LiBO2 (C2) by r²SCAN (remark: without LO-TO splitting) => ω_max(Γ) 1430 cm^-1
KO3Pa (Pnma) by r2SCAN+rVV10 (remark: without LO-TO splitting) => ω_max(Γ) 826 cm^-1
Rb2NaLuF6 (Fm-3m) by r²SCAN (remark: without LO-TO splitting) => ω_max(Γ) 512 cm^-1
AgLaTe2 (P-421m) by r²SCAN (remark: without LO-TO splitting) => ω_max(Γ) 145 cm^-1
rubidium hexafluorobismuthate (R-3) by r²SCAN (remark: without LO-TO splitting) => ω_max(Γ) 552 cm^-1
NaO6Sr3Ta (R-3c) by r²SCAN (remark: without LO-TO splitting) => ω_max(Γ) 724 cm^-1
CsO10Pb2Ta3 (P4/mmm) by HSE (remark: without LO-TO splitting) => ω_max(Γ) 959 cm^-1
calcium thiocyanate (P42/nmc) by r2SCAN+rVV10 (remark: without LO-TO splitting) => ω_max(Γ) 2112 cm^-1
RhTeCl (C2/m) by r2SCAN+D4 (remark: without LO-TO splitting) => ω_max(Γ) 249 cm^-1; vs measured: RhTeCl (C2/m): highest zone-centre phonon = 252 cm⁻¹ (powder, film, 295 K, far-infrared transmission)
Ba2InNbO6 (Fm-3m) by GGA-PBEsol (remark: without LO-TO splitting) => ω_max(Γ) 793 cm^-1
KNbO6Te (Pnma) by r²SCAN (remark: without LO-TO splitting) => ω_max(Γ) 917 cm^-1
sodium hexafluorophosphate (R-3) by r2SCAN+rVV10 (remark: without LO-TO splitting) => ω_max(Γ) 909 cm^-1
B1 silver monochloride by r²SCAN (remark: without LO-TO splitting) => ω_max(Γ) 115 cm^-1; vs measured: highest zone-centre phonon = 105 cm⁻¹ (290 K, far-infrared reflection)
F4RbSc (P4/mmm) by r²SCAN (remark: without LO-TO splitting) => ω_max(Γ) 508 cm^-1
cobaltite (cobalt arsenide sulfide) by r²SCAN (remark: without LO-TO splitting) => ω_max(Γ) 408 cm^-1
BNaO12Si5 (P21) by r2SCAN+rVV10 (remark: without LO-TO splitting) => ω_max(Γ) 1224 cm^-1